First-principles data

[PET-OMAD-S (machine-learned potential)] Ca6As2Cl3Br3 in P-4m2: bulk modulus = 39 GPa
[PBEsol] TiNbGe₂Si₂ in F222, +2% [010] uniaxial strain: volume = 15.1 Å³/atom
[r²SCAN] CsLaZr₂O₆ in Amm2, -3% [010] uniaxial strain: hole mass (harmonic mean over directions) = 1.381 m_e, energy relative to the unstrained cell = 9.690 meV/atom, uniaxial stress, positive in tension = -7.078 GPa
[PBE] In₈P₆AsSb in Cm, under +2.25% shear between [001] and [010]: energy relative to the unstrained cell = 1.345 meV/atom, shear stress = 0.685 GPa
[PBE] TiSi₃O₈ in C222: density = 3.769 g/cm³, mean distance to the nearest neighbour = 1.804 Å, lattice constant a = 5.083 Å, lattice constant b = 8.857 Å, lattice constant c = 5.091 Å, mean distance from the Si site to its 6 nearest neighbours = 1.808 Å
[HSE06@PBE] H₂Mg₂SiO₅ in Imm2, +2% biaxial strain parallel to (001), zero out-of-plane strain: calculated smallest direct gap = 6.333 eV
[rev-vdW-DF2] Sn₃GeO₄ in Cm, +2% [001] uniaxial strain: calculated band gap = 0.62 eV
[LDA] ZrTaC₂ in P2/m: formation energy = -0.88 eV/atom
[PET-OMat-S+D3(BJ) (machine-learned potential)] Ba₃ZrSn₂O₉ in P4/mmm, -0.5% [001] uniaxial strain: volume = 14.6 Å³/atom
[LDA] Cu₄Al₃ in C2/m, under biaxial strain of +1% in the (001) plane: density of states within about 0.2 eV of the Fermi level = 0.267 states/eV per atom
[PBEsol] NaInF₄ in R-3m: volume = 12.8 Å³/atom
[PET-OMAD-S (machine-learned potential)] ScTaC₂ in R-3m, under biaxial strain of -0.8% in the (0001) plane: energy relative to the unstrained cell = 2.279 meV/atom, mean in-plane stress, positive in tension = -4.035 GPa
[PBEsol] CoNi in P2/m: density of states within about 0.2 eV of the Fermi level = 1.133 states/eV per atom, spin polarisation near the Fermi level = -72.65 %, largest spin moment on one atom = 1.642 μB; vs experiment: CoNi (Fm-3m): ordered moment = 1.8 μB (for Co, neutron diffraction)
[PBE] NbTa in Cmmm: bulk modulus = 181 GPa
[PBEsol] zinc-blende cadmium(II) selenide in F-43m: bulk modulus = 52 GPa; vs experiment: CdSe (P63mc): bulk modulus = 53.4 GPa
[r²SCAN] TiPO4 in Cmcm (remark: doubtful): density of states within about 0.4 eV of the Fermi level = 0.208 states/eV per atom